{"formula": "IrIn4", "sg": "Im-3m", "case": "on the lattice of FeIn4", "xc": "MS-B86bl", "mean density of states in a window of roughly ±0.2 eV centred on EF [states/eV per atom]": 0.741}
{"formula": "CdZn5S4Te2", "sg": "R3", "xc": "DFT (PBEsol)", "cell volume per atom [Å^3/atom]": 22.9}
{"formula": "TlFeO3", "sg": "R-3, #148", "case": "+2.25% shear strain between [1-100] and [11-20]", "xc": "hybrid DFT (HSE06)", "computed band gap Eg [eV]": 0.00}
{"formula": "Bi2PrZn3", "sg": "P-3m1, #164", "case": "+3.6% biaxial strain in the (0001) plane, other dimensions held", "xc": "DFT (PBEsol)", "mean density of states in a window of roughly ±0.2 eV centred on EF [states/eV per atom]": 1.565, "degree of spin polarisation around EF [%]": 78.58, "maximum spin magnetic moment on a single atom [μ_B]": 2.147, "strain energy [meV/atom]": 23.06, "direction-averaged in-plane stress σip (positive for tension) [GPa]": 4.334}
{"formula": "Si3TeO8", "sg": "C2, #5", "xc": "SCAN+rVV10", "remark": "doubtful: it includes the strain energy of another functional's geometry", "formation energy [eV/atom]": -2.57}
{"formula": "ZnPt3Sc4", "sg": "P4/mmm, #123", "case": "+1.6% biaxial strain in the (001) plane", "xc": "DFT (r2SCAN)", "remark": "doubtful", "strain energy [meV/atom]": 5.759}
{"formula": "Sn3Bi2Se3Te3", "sg": "C2/m", "xc": "OFR2", "remark": "doubtful: it includes the strain energy of another functional's geometry", "formation energy [eV/atom]": -0.27}
{"formula": "Zr2TiWN4", "sg": "C2/m", "case": "-1.5% biaxial strain in the (100) plane", "xc": "DFT (r2SCAN)", "mean density of states in a window of roughly ±0.2 eV centred on EF [states/eV per atom]": 0.295, "strain energy [meV/atom]": 7.656, "direction-averaged in-plane stress σip (positive for tension) [GPa]": -7.209}
{"formula": "NbAlCa2O6", "sg": "Fm-3m, #225", "case": "on the lattice of Sr2AlNbO6", "xc": "r²SCANh", "computed direct band gap [eV]": 4.265}
{"formula": "Heusler SnMnCu2", "case": "spins up-up-down-down", "measured": "SnMnCu2 (Heusler, Fm-3m): ordered moment = 4.1 μB (for Mn)", "xc": "DFT (PBEsol)", "maximum spin magnetic moment on a single atom [μ_B]": 3.491, "mean density of states in a window of roughly ±0.4 eV centred on EF [states/eV per atom]": 0.485}
{"formula": "monoclinic gallium sesquisulfide", "measured": "band gap = 3.05 eV (monoclinic, single crystal, 300 K, thermoreflectance)", "xc": "HSEsol", "computed band gap Eg [eV]": 2.88}
{"formula": "Ca4ZnS5", "sg": "R-3m", "xc": "PET-MAD-S 1.6 (machine-learned potential)", "wavenumber of the lowest-lying optical phonon at the Brillouin zone centre (negative if imaginary) [1/cm]": 32.46}
{"formula": "RuHfGe", "sg": "Ima2, #46", "xc": "PET-OMat-S (machine-learned potential)", "VRH shear modulus G [GPa]": 90.83, "E_Hill [GPa]": 233.6, "structural energy difference relative to the P-62m form [meV/atom]": -14.42, "polycrystalline Poisson's ratio ν (Hill average)": 0.286, "speed of sound (longitudinal, polycrystalline) [km s⁻¹]": 5.048, "shear sound speed (polycrystalline) [km s⁻¹]": 2.765}
{"formula": "FePd5Sb", "sg": "P4/mmm", "case": "-2.25% uniaxial strain along [110]", "xc": "DFT (PBEsol)", "computed band gap Eg [eV]": 0.00}
{"formula": "GaAl3Au2Zr2", "sg": "Fmmm, #69", "xc": "DFT (PBEsol)", "formation energy [eV/atom]": -0.60}
{"formula": "Ag7Cu", "sg": "R-3m", "case": "-3% biaxial strain in the (0001) plane", "xc": "PET-OMat-S (machine-learned potential)", "strain energy [meV/atom]": 16.46, "direction-averaged in-plane stress σip (positive for tension) [GPa]": -5.718}
{"formula": "Ca3SiN3", "sg": "R-3, #148", "xc": "SCAN", "mh* (harmonic average over directions) [m₀]": 0.993}
{"formula": "Sr2CoH5", "sg": "I4mm", "xc": "RPA@r²SCAN", "formation energy [eV/atom]": -0.48}
{"formula": "Ni5VAs", "sg": "P4/mmm, #123", "xc": "DFT (r2SCAN)", "computed band gap Eg [eV]": 0.00}
{"formula": "Ni2PtMnW2", "sg": "P4mm, #99", "case": "+1.6% biaxial strain in the (100) plane", "xc": "AM05", "mean density of states in a window of roughly ±0.4 eV centred on EF [states/eV per atom]": 0.923, "maximum spin magnetic moment on a single atom [μ_B]": 2.746}
{"formula": "ZrAg2Rb2Se4", "sg": "C222, #21", "case": "at 1 GPa", "xc": "HSEsol", "onset energy of strong light absorption (abs. coeff. 10/μm) [eV]": 3.364, "reflectance R at λ = 589 nm [%]": 17.72, "optical constant n at 589 nm": 2.454, "extinction coefficient at 589 nm": 0.000, "optical constant n at 193 nm": 1.927, "extinction coefficient at 193 nm": 1.172}
{"formula": "CuSrF4", "sg": "I4/mcm, #140", "xc": "DFT (r2SCAN)", "formation energy [eV/atom]": -3.07}
{"formula": "YLaCu2S4", "sg": "I-4m2, #119", "xc": "DFT (r2SCAN)", "remark": "doubtful", "mh* (harmonic average over directions) [m₀]": 0.829}
{"formula": "Mn5Pd", "sg": "Amm2", "xc": "WC", "remark": "doubtful: it includes the strain energy of another functional's geometry", "formation energy [eV/atom]": 0.07}
{"formula": "Zn7S2Se2Te3", "sg": "C2/m, #12", "xc": "PET-OMat-S (machine-learned potential)", "cell volume per atom [Å^3/atom]": 21.1}
{"formula": "Al2InP3", "sg": "Imm2, #44", "xc": "DFT (PBEsol)", "cell volume per atom [Å^3/atom]": 21.9}
{"formula": "CaAsS3", "sg": "R-3, #148", "xc": "rev-vdW-DF2", "mh* (harmonic average over directions) [m₀]": 1.628}
{"formula": "C12H18Cd2Cl4N6S2", "sg": "P-1", "xc": "rVV10", "computed band gap Eg [eV]": 2.97}
{"formula": "Ga2Al3N5", "sg": "I-4m2, #119", "xc": "DFT (r2SCAN)", "shear sound speed (polycrystalline) [km s⁻¹]": 5.247, "elastic Debye temperature θD [K]": 784.4}
{"formula": "Re4YBaP4", "sg": "P4/mmm, #123", "case": "at 3 GPa", "xc": "HSE12s", "bulk modulus B0 [GPa]": 137}
{"formula": "Pb2BaTe3", "sg": "P-3m1, #164", "case": "-1% biaxial strain in the (0001) plane", "xc": "DFT (r2SCAN)", "onset energy of strong light absorption (abs. coeff. 10/μm) [eV]": 2.196, "reflectance R at λ = 589 nm [%]": 43.36, "optical constant n at 589 nm": 4.843, "extinction coefficient at 589 nm": 0.240, "optical constant n at 193 nm": 1.129, "extinction coefficient at 193 nm": 1.147}
{"formula": "TiVO4", "sg": "Cmmm", "xc": "PBEsol+DMFT", "largest long-lived d-shell local moment in the paramagnetic state [μ_B]": 0.888, "highest instantaneous on-site magnetic moment of the d electrons [μ_B]": 1.545, "quasiparticle mass enhancement factor m*/mb": 3.107}